First-principles data

scheelite lanthanum niobate by HISS+SOC => calculated band gap 6.57 eV; vs expt.: LaNbO4 (monoclinic fergusonite, C2/c): band gap 4.35 eV (powder, UV-vis diffuse reflectance)
Al$_3$CoMg$_2$ (space group No. 194) by HISS+SOC => calculated band gap 0.00 eV
B3N2As (space group I-4m2), +1.5% uniaxial strain along [110] by HSE06 => calculated band gap 1.81 eV
Al$_2$Zn$_2$Y (space group No. 139) by WC => calculated band gap 0.00 eV
PbZrBa$_2$O$_6$ (space group No. 225), -1% uniaxial strain along [111] by HSE06 => calculated band gap 3.89 eV
BeInAlTeSe3 (space group P1) by HSE06 => calculated band gap 2.15 eV
Hf$_2$NSe (space group No. 160) by r2SCAN => calculated band gap 0.00 eV
Rh$_3$Nb$_2$V (space group No. 123), on the lattice of TaNb2Rh3 by r2SCAN => calculated band gap 0.00 eV
molybdenum diarsenide (space group No. 12), +1.6% biaxial strain in the (001) plane, other dimensions held by HSE06 => calculated band gap 0.00 eV; vs expt.: unstrained MoAs2 (C2/m): band gap 0 eV (a metal, no gap)
MoN2 (space group P-6m2), +2.25% biaxial strain in the (0001) plane, other dimensions held by PBEsol => calculated band gap 0.86 eV
Ag$_2$BaGeSSe$_3$ (space group No. 1), -2% uniaxial strain along [100] by HSE06 => calculated band gap 1.21 eV
PdCd (space group Pmma), on the lattice of PdAg by vdW-DF3-opt1 => calculated band gap 0.00 eV
CoTaSi (space group No. 63) by mBEEF => calculated band gap 0.00 eV
RuNa$_2$O$_2$Cl$_4$ (space group No. 139) by HSE06 => calculated band gap 3.17 eV
magnesium niobate (space group No. 38), on the lattice of MgV2O6 by PBEsol+U => calculated band gap 3.11 eV; vs expt.: unstrained MgNb2O6 (Pbcn): optical gap 4.2 eV (single crystal, 15 K, optical absorption edge)
InPt$_7$ (space group No. 225) by HSE06 => calculated band gap 0.00 eV
V$_2$CN (space group No. 38), on the lattice of Ta2CN by r2SCAN => calculated band gap 0.00 eV
HfZrRh2As2 (space group R3m), on the lattice of HfZrRh2Sb2 by evGW0@r2SCAN => calculated band gap 0.47 eV
AlInZnZr (space group No. 47) by HSE06 => calculated band gap 0.00 eV
CdGaAsS (space group R3m), +2% biaxial strain in the (0001) plane, other dimensions held by HSE06 => calculated band gap 1.19 eV
SnCdPb$_3$S$_5$ (space group No. 160), -1% uniaxial strain along [0001] by RS-DDH => calculated band gap 0.61 eV
In$_4$SSe$_3$Te$_2$ (space group No. 160) by HISS => calculated band gap 0.00 eV
Zn$_2$SO (space group No. 115) by PBEsol => calculated band gap 0.49 eV; vs expt.: ZnO0.5S0.5 (alloy): band gap 2.6 eV (film)
barium metatantalate (space group No. 123), on the lattice of SrTa2O6 by LDA => calculated band gap 2.25 eV; vs expt.: unstrained BaTa2O6 (orthorhombic): band gap 4.1 eV